Computed values

MACE-MPA-0 (machine-learned potential) gives SrCaPb2O6 (I-42m) a formation energy per atom of -1.83 eV/atom. LDA predicts that rhombohedral ordered Mg₀.₅Hg₀.₅S (#160) has a lowest q = 0 optical phonon frequency ν_opt (minus sign if imaginary) of 43.08 1/cm. As measured, unstrained WS2 (3R, R3m) has an optical gap of 2.07 eV. SCAN gives 3R-tungsten disulfide (#160) (+1% (10-10) biaxial strain) a calculated energy band gap of 1.10 eV. HSE06@PBE predicts that tetragonal Be₃HgO₄ (#121) has a calculated energy band gap of 3.07 eV. PBEsol gives tetragonal MnFeCoNi (#99) a formation energy per atom of 0.00 eV/atom. PBEsol gives YScAl2O6 (P21/c) (at 7.5 GPa) an a-axis length of 5.144 Å, a unit-cell parameter b of 5.154 Å, a c-axis lattice parameter of 9.513 Å, a ρ of 4.368 g/cm³, a mean nearest-neighbour distance of 1.831 Å and a shortest center-to-vertex distance in the O coordination polyhedron of 1.746 Å. MACE-MPA-0 (machine-learned potential) gives orthorhombic YZrFe₂Co₂ (#44) (remark: without LO-TO splitting) a highest Γ-point phonon frequency of 248 1/cm. PBE gives cubic CaCdCo₄O₈ (#216) (-1% (001) biaxial strain) an energy relative to the unstrained structure of 0.857 meV atom⁻¹ and a mean biaxial stress (tension positive) of -1.020 GPa. PBE gives Pd8SiGe3 (P-6m2) (on the lattice of Ni8SiGe3) a mean nearest-neighbour distance of 2.381 Å and a mean first-shell distance at the Pd site of 2.581 Å. MACE-MPA-0 (machine-learned potential) predicts that tetragonal GeGa₂S₄ (#119) has a formation energy per atom of -0.32 eV/atom. PBE predicts that cubic ordered Mg₀.₇₅Zn₀.₂₅O (#221) (+1.6% (001) biaxial strain, out-of-plane dimension fixed) has a lowest q = 0 optical phonon frequency ν_opt (minus sign if imaginary) of 166.1 1/cm and a mean clamped-ion dielectric constant of 3.797. CHGNet 0.3.0 (machine-learned potential) gives cubic BaSrTiZrO₆ (#216) (-2.4% (001) biaxial strain) a cell volume per atom of 13.4 Å^3/atom. PBE+D3(BJ) gives trigonal WSSe (#164) (under uniaxial strain of +1.5% in the [11-20] direction, other dimensions fixed) a total (electronic + ionic) dielectric constant of 12.5. PBE+U predicts that Li2CrGeO5 (Pmn21) has a formation energy per atom of -2.18 eV/atom. HSE06@PBE gives cubic PbSiO₃ (lead metasilicate) (#221) (+0.8% (111) biaxial strain) a calculated energy band gap of 2.32 eV. PET-OMAD-S (machine-learned potential) gives rhombohedral KAuBrI (#160) (at 1.5 GPa) a cell volume per atom of 30.0 Å^3/atom. SevenNet-0 (machine-learned potential) gives orthorhombic ZnSiO₃ (zinc metasilicate) (#72) (initial structure: C2/c) an elastic Debye temperature θD of 410.6 K. rigid-ion Morse (force field) gives rhombohedral MgZnSnSiO₆ (#146) a shear modulus (VRH average) of 74.37 GPa, a Hill-averaged Young's modulus of 194.2 GPa, an elastic modulus C11 of 330.2 GPa, an elastic modulus C12 of 143.4 GPa, an elastic modulus C13 of 78.50 GPa and an elastic modulus C33 of 265.2 GPa. PBEsol+D3 gives tetragonal Zn₄GeSiO₈ (#82) (+2% [110] uniaxial strain) an electron effective mass m* of 0.28 m_0. PBEsol predicts that rutile tin dioxide (-1% (001) biaxial strain) has an energy relative to the unstrained structure of 2.446 meV atom⁻¹ and a mean biaxial stress (tension positive) of -3.037 GPa. PBEsol gives trigonal Co₉Cu₅ (#156) a D(E) averaged from about 0.4 eV below to about 0.4 eV above EF of 0.893 states/eV per atom, a spin polarization near the Fermi level of -53.00 % and a maximum spin magnetic moment on a single atom of 1.595 Bohr magnetons. PET-MAD-S 1.6 (machine-learned potential) gives cubic AgMgAuSn (#216) a cell volume per atom of 19.2 Å^3/atom. PBE predicts that monoclinic Cu₄SiCO₆ (#5) (at 8 GPa) has a calculated lowest direct bandgap of 1.500 eV. SevenNet-l3i5 (machine-learned potential) predicts that cubic Zn₆WO₈ (#225) (remark: without LO-TO splitting) has a highest Γ-point phonon frequency of 614 1/cm. r²SCAN+rVV10 gives trigonal VSe₂ (vanadium diselenide) (#164) a D(E) averaged from about 0.4 eV below to about 0.4 eV above EF of 0.501 states/eV per atom and a maximum spin magnetic moment on a single atom of 1.071 Bohr magnetons. PBEsol predicts that rhombohedral ordered In₀.₅Al₁.₅O₃ (#146) (using the GaAl₃O₆ cell parameters) has a total (electronic + ionic) dielectric constant of 10.1. PET-MAD-S 1.6 (machine-learned potential) predicts that a 2D slab of ordered W₀.₅Mo₀.₅O₃ (+1% in-plane biaxial strain) has an energy relative to the unstrained structure of 3.032 meV atom⁻¹ and an average in-plane stress (tensile positive) of 2.764 N/m. MS2 gives tetragonal Ca₆CP₂Te (#123) (remark: doubtful: it includes the strain energy of another functional's geometry) a formation energy per atom of -0.38 eV/atom. Measurements on ZnCr2O4 (spinel, Fd-3m) find a bulk modulus of 183.1 GPa. PET-OMat-S+D3(BJ) (machine-learned potential) gives ZnCr2O4 (I41/amd) (remark: doubtful) a bulk elastic modulus of 176 GPa. Experimentally, Li3Sb (Fm-3m) has a smallest direct gap of 3.1 eV (film, optical). B3PW91 predicts that hexagonal lithium antimonide (#194) has a calculated lowest direct bandgap of 2.989 eV. Measurements on unstrained BaCuB2O5 (C2) find a volume of 13.04 Å³/atom (diffraction). PBE predicts that BaCuB2O5 (C2) (+3% biaxial strain in the (001) plane) has a cell volume per atom of 14.0 Å^3/atom. PBEsol gives tetragonal ordered Ta₀.₅Nb₀.₅Co₃ (#123) (+3% [001] uniaxial strain) a D(E) averaged from about 0.2 eV below to about 0.2 eV above EF of 1.054 states/eV per atom, an energy relative to the unstrained structure of 9.060 meV atom⁻¹ and an axial stress under uniaxial loading (tensile positive) of 8.335 GPa.